Task: estimate the DFT-PBEsol result for rhombohedral Al$_{4}$C$_{3}$ (R$\bar{3}$m, No. 166) (at p = 4 GPa).
Answer: lattice parameter a 3.312 angstrom, lattice parameter c 24.78 angstrom, ρ 3.046 g cm⁻³, mean nearest-neighbour distance 1.951 angstrom, minimum first-shell distance around Al 1.905 angstrom and maximum first-shell bond length around aluminum 2.152 angstrom
When Al4C3 (D7_1, R-3m) at ambient pressure is measured, a = 3.329, c = 24.933 Å. When Al4C3 (R-3m) at ambient pressure is measured, the density is 2.99 g/cm³ (theoretical density).

Task: estimate the DFT-PBEsol result for MgZnO$_{2}$ (R3m, No. 160) (+1.5% (0001) biaxial strain).
Answer: lattice parameter a 3.279 angstrom, lattice parameter c 15.52 angstrom, ρ 4.195 g cm⁻³, mean nearest-neighbour distance 1.977 angstrom, minimum first-shell distance around Zn 1.973 angstrom and maximum first-shell bond length around zinc 1.997 angstrom

Q: What does DFT-PBEsol give for antifluorite Mg2Ge (Fm-3m)?
A: The lattice parameter a is 6.359 angstrom, the ρ is 3.132 g cm⁻³, the mean nearest-neighbour distance is 2.753 angstrom and the average nearest-neighbor distance around Mg (CN = 4) is 2.753 angstrom.
Measurements on Mg2Ge (Fm-3m) find a = 6.38 Å (antifluorite, 298 K) and a density of 3099 kg/m³ (antifluorite).

Q: What does DFT (r2SCAN) give for tetragonal SrC$_{2}$?
A: The lattice parameter a is 4.104 angstrom, the lattice parameter c is 6.812 angstrom, the ρ is 3.231 g cm⁻³, the mean nearest-neighbour distance is 1.763 angstrom, the minimum first-shell distance around Sr is 2.779 angstrom and the maximum first-shell bond length around strontium is 2.969 angstrom.
In the lab, it shows a = 4.1, c = 6.68 Å (C11, CaC2 type) and a density of 3.2 g/cm³ (tetragonal).

Q: What does DFT-PBEsol give for MgSe (Cmc2$_{1}$, No. 36)?
A: The lattice parameter a is 4.221 angstrom, the b-axis length is 7.308 angstrom, the lattice parameter c is 6.783 angstrom, the ρ is 3.279 g cm⁻³, the mean nearest-neighbour distance is 2.569 angstrom and the average nearest-neighbor distance around Mg (CN = 4) is 2.571 angstrom.
In experiments on MgSe (cubic), the density is 4.2 g/cm³.

Q: What does DFT-PBEsol give for wurtzite ZnS (-1% (11$\bar{2}$0) biaxial strain)?
A: The lattice parameter a is 3.759 angstrom, the lattice parameter c is 6.140 angstrom, the ρ is 4.268 g cm⁻³, the mean nearest-neighbour distance is 2.306 angstrom, the minimum first-shell distance around Zn is 2.306 angstrom and the maximum first-shell bond length around zinc is 2.312 angstrom.
In the lab, unstrained ZnS (P63mc) shows a = 3.823 Å (298 K, powder X-ray diffraction). In the lab, unstrained ZnS (wurtzite 2H, P63mc) shows a density of 4.09 g/cm³ (X-ray density).

Task: estimate the DFT-PBEsol result for NiAs-type IrSn (-1.6% (0001) biaxial strain).
Answer: lattice parameter a 3.917 angstrom, lattice parameter c 5.674 angstrom, ρ 13.70 g cm⁻³, mean nearest-neighbour distance 2.669 angstrom, minimum first-shell distance around Ir 2.669 angstrom and maximum first-shell bond length around iridium 2.837 angstrom
When unstrained IrSn (NiAs type, P63/mmc) is measured, a = 3.988, c = 5.567 Å.

Task: estimate the DFT-PBEsol result for MoSi2-type TaNi$_{2}$ (+2% [110] uniaxial strain).
Answer: lattice parameter a 3.162 angstrom, lattice parameter c 7.751 angstrom, ρ 12.79 g cm⁻³, mean nearest-neighbour distance 2.558 angstrom, minimum first-shell distance around Ta 2.558 angstrom and maximum first-shell bond length around tantalum 2.603 angstrom
In experiments on unstrained TaNi2 (Cr2Al type, I4/mmm), a = 3.16, c = 7.95 Å (X-ray powder diffraction).

Task: estimate the DFT-PBEsol result for InSb.
Answer: lattice parameter a 6.522 angstrom, mean nearest-neighbour distance 2.824 angstrom and average nearest-neighbor distance around In (CN = 4) 2.824 angstrom
Experiment gives InSb (F-43m) a = 6.48 Å (300 K).

Task: estimate the DFT-PBEsol result for NaCl-type BaS (-0.75% (111) biaxial strain).
Answer: lattice parameter a 6.325 angstrom, ρ 4.447 g cm⁻³, mean nearest-neighbour distance 3.162 angstrom, minimum first-shell distance around Ba 3.162 angstrom, maximum first-shell bond length around barium 3.162 angstrom and strain component in the direction normal to (111) 0.717 %
When unstrained BaS (Fm-3m) is measured, the density is 4.25 g/cm³ (given as specific gravity). When unstrained BaS (rock salt, Fm-3m) is measured, a = 6.39 Å.

Task: estimate the DFT-PBEsol result for Ni$_{3}$Si (Pm$\bar{3}$m, No. 221) (at p = 6 GPa).
Answer: lattice parameter a 3.434 angstrom, ρ 8.373 g cm⁻³, mean nearest-neighbour distance 2.428 angstrom, minimum first-shell distance around Ni 2.428 angstrom, maximum first-shell bond length around nickel 2.428 angstrom and volume change -2.335 %
Experimentally, Ni3Si (Pm-3m) at ambient pressure has a density of 7.91 g/cm³ (X-ray). Experimentally, Ni3Si (β1, AuCu3 type, Pm-3m) at ambient pressure has a = 3.506 Å.

Q: What does DFT-PBEsol give for ScAlN$_{2}$ (P$\bar{4}$m2, No. 115) (-1.6% (001) biaxial strain)?
A: The lattice parameter a is 3.199 angstrom, the lattice parameter c is 4.733 angstrom, the ρ is 3.427 g cm⁻³, the mean nearest-neighbour distance is 1.957 angstrom, the minimum first-shell distance around Sc is 2.061 angstrom and the maximum first-shell bond length around scandium is 2.061 angstrom.